| crystal | space group | system | observed | functional | remark | result |
|---|---|---|---|---|---|---|
| BaSnAs₂ | I4̄2d, #122 | - | - | r2SCAN+rVV10 | - | density 5.42 g/cm³; energy above competing phases 51 meV/atom; cohesive energy 3.70 eV/atom |
| Ca₄Al₆O₁₃ (tetracalcium trialuminate) | I4̄3m, #217 | - | volume 15.12 Å³/atom (diffraction) | r2SCAN meta-GGA | - | volume 15 Å³ per atom |
| Ni₂Ga₂Ge (101̄2) surface | P6₃/mmc, #194 | no spin | - | r2SCAN meta-GGA | - | surface energy 1.0 J/m² |
| Rb₃Ca₂SbO₆ (131) surface | C2/m, #12 | - | - | r2SCAN meta-GGA | - | surface energy 0.5 J/m² |
| NaAg₂Mg₂Ga₃S₈ | P2, #3 | - | - | HSE06 hybrid DFT | - | theoretical band gap 2.8 eV |
| Ta₂CrFeC₃ | Cm, #8 | - | - | r2SCAN meta-GGA | - | bulk modulus 189 GPa |
| LiMnPd₂ (221) surface | Fm3̄m, #225 | - | - | r2SCAN meta-GGA | - | surface energy 1.4 J/m² |
| Ac₂MgHfTe₆ | P2₁/c, #14 | - | - | r2SCAN+rVV10 | - | volume 32 Å³ per atom |
| Cu24Al7Sb | Pm-3m | dilute Sb solute | - | DFT-LDA | - | heat of solution of the dopant 0.87 eV; heat of solution of the dopant at saturation 0.87 eV; change of volume by one atom of the dopant 8.1 Å³; binding energy of the dopant with a vacancy 0.35 eV |
| CdSc₂S₄ | Fd3̄m, #227 | neutral sulfur-site vacancy | - | r2SCAN meta-GGA | - | change of the net moment by a vacancy 0.00 μB |
| Ca₇Mg₂Sb₂Te₆ | P3̄m1, #164 | - | - | r2SCAN+rVV10 | - | bulk modulus 42 GPa |
| LaPtSi | I4₁md, #109 | neutral lanthanum-site vacancy, La-rich | - | r2SCAN meta-GGA | - | defect formation energy 4.6 eV |
| AlGeAsO₆ | P4₂nm, #102 | - | - | r2SCAN+rVV10 | - | volume 9 Å³ per atom |
| spinel magnesium chromite (100) surface | - | - | - | RPBE | on (100), next to Cr | barrier to splitting gaseous CO2 in RPBE 1.76 eV; transition-state energy for splitting CO2 in RPBE 1.76 eV; energy of CO2's fragments side by side in RPBE 0.99 eV |
| Sc₄TaN₅ (105) surface | Immm, #71 | - | - | r2SCAN meta-GGA | - | work function 2.3 eV |
| In₁₆Ga₁₅Si₂P₃₁ | Pm, #6 | - | - | HSEsol | - | volume 22 Å³ per atom |